LDA run on TiRh5(100) slab [#65], thickness t = 7.6 Å (remark: doubtful: it includes the strain energy of another functional's geometry) finished: E_surf = 3.14 J m⁻²
LDA run on Zr2Si (dizirconium silicide) [#140], Na substitutional on Si, 25% Na doping finished: electronic DOS in a window of about ±0.4 eV centered on the Fermi energy = 0.802 states/eV per atom
r2SCAN run on Zr6VGa2(10-10) slab [#189], thickness t = 19.6 Å finished: E_surf = 1.79 J m⁻²
PBEsol run on Ti2NiAl(100) slab [#139], thickness t = 4.1 Å finished: electronic DOS in a window of about ±0.2 eV centered on the Fermi energy = 1.060 states/eV per atom
r2SCAN run on Ag2In2Te3Se [#5] finished: average distance d_avg from Te to the 4 nearest atoms = 2.802 angstrom, average distance d_avg from Se to the 4 nearest atoms = 2.654 angstrom
PBEsol run on Co2NiCu5 [#25], neutral Cu vacancy (site 1 of 5), 32 atoms per supercell finished: average nearest-neighbor outward relaxation at the defect site = -0.032 angstrom, largest displacement of a host atom = 0.049 angstrom
r2SCAN run on Mg4La2PtAg(010) slab [#38], thickness t = 4.4 Å finished: E_surf = 0.93 J m⁻²
PET-OMat-S (machine-learned potential) run on Mo3RuFe8 [P3m1], neutral Mo vacancy (next to 12 Fe and 4 Mo), 36-atom cell, from the pure elements finished: formation enthalpy = 3.21 eV
r2SCAN run on RbHgTlCl6 [#149], neutral O interstitial, 27 atoms per supercell finished: largest displacement of a host atom = 1.450 angstrom
BEEF-vdW run on Y10Ga3Bi3 [#189], neutral Ar interstitial, 32-atom cell, μi = μi(pure element) (remark: doubtful: it includes the strain energy of another functional's geometry) finished: formation enthalpy = 2.74 eV
r2SCAN+SOC run on CsYCdBr6 [#149] (remark: doubtful: it includes the strain energy of another functional's geometry) finished: E_form = -1.91 eV per atom
PET-OMat-S (machine-learned potential) run on CaCuAl [#62] finished: lowest ω_opt(Γ) (< 0 if imaginary) = 82.82 cm⁻¹
PET-MAD-S 1.6 (machine-learned potential) run on CuGaSe2 [I-42m] finished: E_form = -0.46 eV per atom; vs lab value: CuGaSe2 (I-42d): formation enthalpy = -316.6 kJ/mol
HSE06 run on SrNi2In2, (001) slab, thickness: approx. 10 Å, indexing: ordered cell, substitution: Al for outermost In finished: calculated band gap = 0.00 eV
BEEF-vdW run on Mg3Zn2Sn(110) slab [#123], thickness t = 4.7 Å (remark: doubtful: it includes the strain energy of another functional's geometry) finished: E_surf = 0.59 J m⁻²
r2SCAN run on TaTi2Si3(100) slab [#10], thickness t = 5.6 Å finished: E_surf = 1.76 J m⁻²
HSE06 run on AgSbS2 [P2/c] finished: lattice parameter along the a axis = 5.644 angstrom, unit-cell edge length b = 5.788 angstrom, lattice constant c = 12.19 angstrom, D_calc = 5.437 g/cm^3, average nearest-neighbour interatomic distance = 2.499 angstrom, cell angle beta (conventional cell) = 115.7 degrees; vs lab value: AgSbS2 (miargyrite, C2/c): density = 5.2 g/cm³
HSE06+D3(BJ) run on hexagonal gallium telluride, Rh substitutional on Te, 1 out of 16 finished: calculated largest Eg near the Fermi energy = 0.728 eV, calculated E_LUMO − E_HOMO = 0.000 eV; vs lab value: GaTe (P63/mmc): smallest direct gap = 1.45 eV (film, optical transmission)
r2SCAN+rVV10 run on Ca2Au6Sb(10-10) slab [#164], thickness t = 22.0 Å (remark: doubtful: it includes the strain energy of another functional's geometry) finished: E_surf = 1.07 J m⁻²
LDA run on Ta3B2 [#127], P substitutional on B, 1 out of 12 finished: electronic DOS in a window of about ±0.4 eV centered on the Fermi energy = 0.260 states/eV per atom
PBEsol run on CdZn2O3(010) slab [#9], thickness t = 15.1 Å finished: ionisation energy = 5.67 eV
HSE12s run on ordered PuSb0.75P0.25 [#221] finished: calculated band gap = 0.00 eV
PBEsol run on La3IrNi2Sn3 [P-62m], (10-10) surface, 19.2 Å film finished: electronic DOS in a window of about ±0.2 eV centered on the Fermi energy = 0.518 states/eV per atom
SG4 run on NiSn [#191] finished: electronic DOS in a window of about ±0.2 eV centered on the Fermi energy = 0.618 states/eV per atom
r2SCAN run on rhombohedral aluminum carbide finished: lattice parameter along the a axis = 3.334 angstrom, lattice constant c = 24.92 angstrom; vs lab value: a = 3.33, c = 24.89 Å (9R, X-ray diffraction)
r2SCAN run on Ca2Pd2Au3(001) slab [#12], thickness t = 12.8 Å finished: electronic DOS in a window of about ±0.2 eV centered on the Fermi energy = 0.343 states/eV per atom
vdW-DF2 run on UIr2Ge2 [P4/nmm], (100) surface, 8.3 Å film (remark: not the ground state) finished: electronic DOS in a window of about ±0.2 eV centered on the Fermi energy = 0.885 states/eV per atom, spin polarization near the Fermi level = 44.64 %, maximum site-projected spin moment = 1.914 Bohr magnetons
WC run on Sr3CoPtO6 [#167] finished: maximum site-projected spin moment = 2.518 Bohr magnetons
PBEsol run on Rb2Pt4Se3S3 [#1] finished: E_form = -0.67 eV per atom
r2SCAN run on CuZnRhO4 [#74], Au substitutional on Zn, 1 out of 4 finished: lattice parameter along the a axis = 5.695 angstrom, unit-cell edge length b = 6.033 angstrom, lattice constant c = 9.034 angstrom, average distance from the impurity site to the 4 nearest atoms = 2.162 angstrom, relative change in mean atomic volume = 2.433 %
PBEsol run on FePd2Cu(100) slab [#139], thickness t = 9.7 Å finished: E_surf = 2.06 J m⁻²
HSE06 run on Sc4TiSb5, (001) slab, around 14 Å thick, {100} surface in the parent cubic setting, substitutional La on the outermost Sc sites finished: electronic DOS in a window of about ±0.2 eV centered on the Fermi energy = 0.338 states/eV per atom